Simulation summary

Sr4Al6O12S (I-43m) | an estimate of Ce³⁺'s light (r²SCAN+U ΔSCF and a learned potential's force constants, scaled to measurement) | estimated energy of Ce³⁺'s 5d-4f emission: 3.67 eV
cubic MgNi4Y (F-43m), (100)-oriented surface | DFT (r2SCAN) | work function: 4.01 eV
tetragonal Nb4Si3W (I4/mcm), (103)-oriented surface | DFT (r2SCAN) | surface energy: 2.62 J/m2
orthorhombic trichromium dicarbide (Cr3C2) (Cmcm), (011)-oriented surface | r²SCAN+rVV10 | work function: 4.45 eV
Bi3InO6 (R-3) | DFT (r2SCAN) | calculated least direct gap: 2.75 eV
chalcopyrite BeSnAs2 (I-42d) | r²SCANh | formation energy: -0.27 eV/atom
Fe5Ni2 (C2/m) | DFT (r2SCAN) | largest atomic moment: 2.96 μB | magnetisation: 2.27 T | size of the spin polarisation at Fermi level: 63 % | lead of parallel spins over the best other order: 107 meV per magnetic atom
triclinic Ba24HfMo7O48 (P1) | DFT (r2SCAN) | shear modulus: 37 GPa | Young's modulus: 99 GPa
cubic MoRe2Ti (Fm-3m) | r²SCAN+rVV10 | net magnetic moment: 0.00 μB/atom
tetragonal palladium(II) sulfide, Li interstitial (Li_i) | a hydrogen-like model (on r²SCAN's band mass) (remark: a hydrogen-like estimate) | defect's donor level, below the conduction-band bottom: 0.02 eV | defect's deepest level, from the nearer band edge: 0.02 eV
KTaO3 (Pm-3m) | DFT (r2SCAN) | formation energy: -2.94 eV/atom; vs expt.: formation enthalpy = -1408 kJ/mol (perovskite, powder, calorimetry)
Y2Ir2Ge (C2/c), (11-1) surface | DFT (r2SCAN) | work function: 3.33 eV
tetragonal PdTi2W (P4/mmm), (001)-oriented surface | DFT (r2SCAN) | surface energy: 1.89 J/m2
orthorhombic HfNZr2 (Cmc21), (061)-oriented surface | DFT (r2SCAN) | surface energy: 1.94 J/m2
trigonal C8CrSc15 (P3m1), single chromium impurity atom | DFT (r2SCAN) | heat of solution of the dopant: 0.92 eV | heat of solution of the dopant at saturation: 0.92 eV | change of volume by one atom of the dopant: -6.9 Å³ | binding energy of the dopant with a vacancy: 0.10 eV
bcc elemental iron, (110)-oriented surface | RPBE | adsorption energy of O by RPBE: -0.719 eV
tetragonal In3Pd12Ta (P4/mmm), (001)-oriented surface | the study of adsorption in BEEF-vdW (on RPBE's structures) | spread of the adsorption energy of H over BEEF-vdW's ensemble: 0.13 eV | spread of the adsorption energy of S over BEEF-vdW's ensemble: 0.21 eV | spread of the adsorption energy of H less that of S over BEEF-vdW's ensemble: 0.13 eV
tetragonal SeTeZn2 (P-4m2) | r²SCAN+rVV10 | density: 5.56 g/cm³ | energy above competing phases: 25 meV/atom | cohesive energy: 2.80 eV/atom
monoclinic Ag2Ga2S3Se (C2) | G0W0 with spin-orbit coupling | calculated band gap: 2.10 eV
rhombohedral AlB2O6Sc (R-3) | hybrid DFT (HSE06) | volume: 8.9 Å³/atom
rhombohedral AlCFe3 (R-3m), (10-11)-oriented surface | DFT (r2SCAN) | surface energy: 1.98 J/m2
cubic MgS4Zn3 (P-43m) | r²SCAN+rVV10 | elongation of the equilibrium shape: 1 | flatness of the equilibrium shape: 1 | share of the equilibrium shape on its main form of face: 97 % | mean surface energy of the equilibrium shape: 0.71 J/m² | formation energy of a 5 nm particle: -1.010 eV per atom | sphericity of the equilibrium shape: 0.91
tetragonal AgCuSiTe4Zn (I-4) | hybrid DFT (HSE06) | calculated least direct gap: 1.01 eV | density: 5.65 g/cm³ | energy above competing phases: 12 meV/atom
rhombohedral CaO2Sr (R-3m) | the study of doping limits (r²SCAN, against HSE06's band edges) | p-type doping limit above the valence-band top: 0.11 eV | n-type doping limit below the conduction-band bottom: -0.06 eV
orthorhombic GaHgSbTe (Pmm2) | r²SCAN+rVV10 | density: 6.82 g/cm³ | energy above competing phases: 66 meV/atom | cohesive energy: 2.41 eV/atom | states at Fermi level: 0.03 per eV per atom
Cu2CdGeTe4 (I-42m) | r²SCAN+rVV10 | density: 6.06 g/cm³ | energy above competing phases: 13 meV/atom | cohesive energy: 3.16 eV/atom; vs expt.: density = 6.12 g/cm³ (stannite, 300 K, X-ray)
orthorhombic CrGaSe3 (Pnma) | DFT (r2SCAN) | bulk modulus: 36 GPa
triclinic BiCr8O48Sc7Te8 (P-1) | r²SCAN+U | formation energy: -2.24 eV/atom
orthorhombic Cu2KNbS4 (Ama2), neutral Cu-site vacancy (V_Cu) | DFT (r2SCAN) | change of the net moment by a vacancy: 0.00 μB
orthorhombic CdHg2SSe2 (Cmc21) | HSE06+D3 | net magnetic moment: 0.00 μB/atom
monoclinic BHf4N2 (C2/m), (001)-oriented surface, slab: large | RPBE | adsorption energy of H by RPBE: -1.23 eV
tetragonal Be2CuGaTe4 (I-42m) | hybrid DFT (HSE06) | calculated least direct gap: 2.35 eV | calculated band gap with spin-orbit coupling: 1.35 eV | density: 5.52 g/cm³ | energy above competing phases: 20 meV/atom